Calculated properties

hexagonal AgSnN [P63mc] was studied in SevenNet-0 (machine-learned potential), where its ΔEf equals 0.36 eV/atom. Within PET-OMAD-S (machine-learned potential), Li2PtCd [F-43m] is found to have a cell volume per atom of 15.6 Å3/atom. wurtzite MgO [P63mc] (at 3 GPa) was studied in GGA-PBEsol, where its lattice parameter a equals 3.465 Å, its lattice constant c equals 4.162 Å, its density ρ equals 3.093 g/cm3, its average nearest-neighbour interatomic distance equals 2.001 Å, its shortest center-to-vertex distance in the O coordination polyhedron equals 2.001 Å and its maximum distance from O to its first-shell neighbors equals 2.081 Å. In the lab, MgO (periclase, Fm-3m) at ambient pressure shows a density of 3.56 g/cm³ (synthetic). tetragonal HfTiN2 [P4/mmm] ((100)-plane biaxial strain: +1%) was studied in PET-OMat-S (machine-learned potential), where its strain-induced change in total energy equals 3.282 meV atom⁻¹ and its average of the two in-plane principal stresses (tension taken as positive) equals 4.834 GPa. trigonal Sn2S2SeTe [P3m1] ((0001)-plane biaxial strain: -0.75%) was studied in PBE+D3(BJ), where its out-of-plane strain normal to (0001) equals 0.639 %. orthorhombic MgCd2Zn3O6 [C222] ((010)-plane biaxial strain: +1%) was studied in GGA-PBE, where its cell volume per atom equals 13.8 Å3/atom. cubic C (carbon) [Fd-3m] was studied in vdW-DF-cx, where its cell volume per atom equals 5.7 Å3/atom. In the lab, it shows a volume of 5.67 Å³/atom (293 K, diffraction). Within r2SCAN+rVV10, BaO [P4/nmm] is found to have a density ρ of 6.446 g/cm3, an average nearest-neighbour interatomic distance of 2.581 Å, a lattice parameter a of 4.645 Å, a lattice constant c of 3.661 Å and an average distance from the Ba site to its 4 nearest neighbors of 2.581 Å. In experiments on BaO (Fm-3m), the density is 5.992 g/cm³. tetragonal PdCo2Pt3Ni2 [P4mm] was studied in WC, where its magnetic moment equals 0.83 μB per atom. Within MACE-MPA-0 (machine-learned potential), tetragonal La3FeAl2O9 [P4/mmm] ((001)-plane biaxial strain: -2%) is found to have a cell volume per atom of 11.2 Å3/atom. monoclinic Hf3SiO8 [C2/m] was studied in HSE, where its calculated band gap Eg equals 4.26 eV. Within GFN1-xTB (tight binding), orthorhombic W3MoSe8 [Pmm2] (+3% biaxial strain parallel to (010), zero out-of-plane strain) is found to have a directional harmonic mean hole mass ⟨1/mh*⟩⁻¹ of 0.663 m_0, a strain-induced change in total energy of 19.45 meV atom⁻¹ and an average of the two in-plane principal stresses (tension taken as positive) of 5.163 GPa. NaZnHBr2 [Pmmm] (at 5 GPa) was studied in GGA-PBEsol, where its cell volume per atom equals 17.5 Å3/atom. rhombohedral PbB2SnO6 [R-3] was studied in SevenNet-0 (machine-learned potential), where its bulk modulus K equals 100 GPa. Within GGA-PBEsol, hexagonal Ru2Pt [P63/mmc] is found to have a ρλ along the c-axis of 5.418 10⁻¹⁶ Ω m². Within GGA-PBEsol, cubic Laves phase TiCo2 (under uniaxial strain of +3% in the [001] direction, other dimensions fixed) is found to have a density of states at the Fermi level of 1.518 states/eV per atom, a strain-induced change in total energy of 9.968 meV atom⁻¹ and an axial stress under uniaxial loading (tensile positive) of 9.907 GPa. tetragonal barium titanate [P4mm] ((100)-plane biaxial strain: +0.5%) was studied in r2SCAN+SOC, where its cell volume per atom equals 13.1 Å3/atom. In experiments on unstrained BaTiO3 (P4mm), the volume is 12.86 Å³/atom (diffraction). Within PW91, rhombohedral AuVO2 [R-3m] (remark: doubtful: it relaxed to a cell whose proportions differ from the given one's by over 8%) is found to have a ΔEf of -1.68 eV/atom. NaCl-type tin telluride was studied in GGA-PBE, where its polycrystalline longitudinal elastic wave velocity vl equals 3.537 km s⁻¹, its aggregate shear-wave velocity VS equals 2.067 km s⁻¹ and its θD^el equals 213.4 K. Experiment gives SnTe (Fm-3m) a longitudinal speed of sound of 3005 m/s, a transverse speed of sound of 1750 m/s (ultrasonic pulse echo) and a Debye temperature of 170.5 K (NaCl type, 4.5e+20 carriers per cm³, from elastic constants). Within PET-MAD-S 1.6 (machine-learned potential), W3MoO12 [I4mm] (at 3 GPa) is found to have a cell volume per atom of 13.6 Å3/atom. Within GGA-PBE, B2 MoW is found to have a cell volume per atom of 16.0 Å3/atom. Within GFN1-xTB (tight binding), hexagonal Ge3Si [P-6m2] is found to have a cell volume per atom of 23.7 Å3/atom. β-tin nitride was studied in r²SCAN, where its density ρ equals 5.859 g/cm3, its average nearest-neighbour interatomic distance equals 2.032 Å, its lattice parameter a equals 8.857 Å, its lattice constant c equals 3.439 Å and its average distance from the Sn site to its 4 nearest neighbors equals 2.041 Å. As measured, Sn3N4 (γ, spinel, Fd-3m) has a density of 7.42 g/cm³. rhombohedral LaAlO3 [R-3c] (+2% uniaxial strain along [0001]) was studied in vdW-DF, where its calculated direct gap Eg,dir equals 3.974 eV. In the lab, unstrained LaAlO3 (R-3c) shows a band gap of 5.6 eV (single crystal, optical measurement).